Computed values

With r²SCAN+U, we obtain for Cr3 O8 Zn2 (space group P-1) a volume per atom of 10.6 A^3/atom.

With r²SCAN+rVV10, we obtain for Ag3 At1 Se1 (space group P2_1) a volume per atom of 25.1 A^3/atom.

Calculations on Mn2 Si2 Sr1 (space group I4/mmm) with DFT-r2SCAN yield a volume per atom of 19.0 A^3/atom.

With DFT-r2SCAN, we obtain for Cu1 Ir1 Zr1 (space group Cmcm) a volume per atom of 16.4 A^3/atom.

Calculations on Ge1 H2 I2 S1 (space group Cmc2_1) with r²SCAN+rVV10 yield a volume per atom of 28.8 A^3/atom.

Calculations on Ag1 Ca12 Zn6 (space group Im-3) with DFT-r2SCAN yield a volume per atom of 30.3 A^3/atom.

With r²SCAN+rVV10, we obtain for Co2TiTe3 (space group P21/m) a volume per atom of 23.2 A^3/atom.

With r²SCAN+rVV10, we obtain for C16H15NO3 (space group P-1) a volume per atom of 9.2 A^3/atom.

Calculations on DyTc2 (space group P63/mmc) with DFT-r2SCAN yield a volume per atom of 18.2 A^3/atom.

Calculations on Ca1 Ni1 O9 P2 V1 (space group Pnma) with r²SCAN+U yield a volume per atom of 11.8 A^3/atom. Experimentally, it has a volume of 11.89 Å³/atom (diffraction).

Calculations on CsRb2Sn2F7 (space group C2/m) with DFT-r2SCAN yield a volume per atom of 22.9 A^3/atom.

With DFT-r2SCAN, we obtain for Ag1 Pt2 Zn1 (space group P4/mmm) a volume per atom of 15.2 A^3/atom.

Calculations on Na1 S1 Te1 Y1 (space group R3m) with r²SCAN+rVV10 yield a volume per atom of 26.5 A^3/atom.

With r²SCAN+rVV10, we obtain for Ir1 Pd2 Te6 (space group C2/m) a volume per atom of 26.8 A^3/atom.

Calculations on Mg1 Pt1 Zn3 (space group P2_1/m) with DFT-r2SCAN yield a volume per atom of 15.8 A^3/atom.

Calculations on Al3 Cr1 Pt12 (space group P4/mmm) with DFT-r2SCAN yield a volume per atom of 14.7 A^3/atom.

With DFT-r2SCAN, we obtain for Ir1 La1 Pt1 (space group Imma) a volume per atom of 22.7 A^3/atom.

With r²SCAN+U+rVV10, we obtain for K4Cr3Cl10 (space group I4/mmm) a volume per atom of 24.9 A^3/atom.

With r²SCAN+rVV10, we obtain for Rb4Hg3Cl10 (space group I4/mmm) a volume per atom of 29.9 A^3/atom.

With DFT-r2SCAN, we obtain for Ag1 Ca2 Pd3 Sn4 (space group P-4m2) a volume per atom of 22.7 A^3/atom.

Calculations on Ga2 Pd9 Pt1 (space group P4/mmm) with DFT-r2SCAN yield a volume per atom of 14.7 A^3/atom.

Calculations on Nb1 O2 (space group C2) with DFT-r2SCAN yield a volume per atom of 12.9 A^3/atom. Measurements on Nb1 O2 (I41/a) find a volume of 11.69 Å³/atom (diffraction).

With DFT-r2SCAN, we obtain for TiCuAl2 (space group P4/mmm) a volume per atom of 14.4 A^3/atom.

Calculations on Ca1 Cs4 F12 Hg3 (space group Im-3m) with DFT-r2SCAN yield a volume per atom of 19.1 A^3/atom.